Calculations on orthorhombic LiAl₅P₄Te₂ (#26) with DFT-r2SCAN yield a mass density of 3.11 g/cm3 and an atomization energy per atom of 3.87 eV atom⁻¹.
With r²SCAN+U, we obtain for MnFeAsO6 (P42nm) a magnetization M of 0.00 μB/atom.
Calculations on orthorhombic FeBO₃ (#62) (compare: structure) with DFT-PBEsol yield a V0 (PBEsol) of 9.08 Å3/atom, a formation energy calculated with the PBEsol functional of -1.787 eV atom⁻¹ and a maximum local magnetic moment (PBEsol) of 3.58 μ_B. In experiments on FeBO3 (R-3c), the volume is 8.95 Å³/atom (diffraction).
With DFT-r2SCAN, we obtain for Heusler Ni₂NbGa (#225) a formation energy of -0.36 eV atom⁻¹.
Calculations on KNaO (P-1) with DFT-r2SCAN yield an average volume per atom of 18.3 Å3/atom.
Calculations on orthorhombic Cs₂NiAs₂ (#63) (temperature: 300, doping: 20) with scattering in proportion to the density of states in r²SCAN with spin-orbit coupling yield an n-type Seebeck coefficient S (n = 10²⁰ cm⁻³, T = 300 K, scattering rate ∝ DOS) of -138 μV K⁻¹ and a S (p = 10²⁰ cm⁻³, T = 300 K, τ⁻¹ ∝ DOS) of 302 μV K⁻¹.
Calculations on rhombohedral Li₈MgGe (#160) with DFT-PBE yield an average volume per atom of 18.2 Å3/atom.
Calculations on HgS (Pnma) with r²SCAN+rVV10 yield a mass density of 7.93 g/cm3 and an atomization energy per atom of 2.13 eV atom⁻¹. In experiments on HgS (P3121), the density is 8.09 g/cm³ (vermilion). In experiments on HgS (phase not stated), the cohesive energy is 2.04 eV per atom (298 K).
Calculations on C15 YRh₂ with DFT-r2SCAN yield a shear modulus G of 65.9 GPa and a Young modulus of 175 GPa.
Calculations on tetragonal ZrTaTe (#129) with r²SCAN+rVV10 yield a mass density of 9.54 g/cm3, an energy relative to the most stable decomposition products of 157 meV atom⁻¹, an atomization energy per atom of 6.17 eV atom⁻¹ and a DOS(EF) of 0.68 per eV per atom.
Calculations on orthorhombic ordered Cs₀.₇₅Na₀.₂₅Pb (#63) with mBJ yield a calculated mBJ band gap indirectness (E_dir − Eg) of 0.24 eV.
With r²SCAN+rVV10, we obtain for monoclinic Mg₈O₇(OH)₂ (#8) a mass density of 3.37 g/cm3 and an atomization energy per atom of 5.02 eV atom⁻¹.
With HSE06+D3, we obtain for orthorhombic CNCl (#59) a calculated band gap Eg of 7.39 eV.
With DFT-r2SCAN, we obtain for CuBF4 (Cmcm) a formation energy of -2.40 eV atom⁻¹.
Calculations on trigonal Mn₃Cr₂S₆ (#164) with DFT-HSE06 yield an Eg^HSE06 of 1.37 eV.
Calculations on tetragonal MoOTe (#129) with r²SCAN+rVV10 yield a magnetization M of 0.00 μB/atom.